| Formula | Functional | Volume [Å3/atom] | measured |
|---|---|---|---|
| B2 TiOs | PBE0 | 15 | volume 14.61 Å³/atom (diffraction) |
| cerussite (PbCO3) | PBEsol | 13 | volume 13.54 Å³/atom (diffraction) |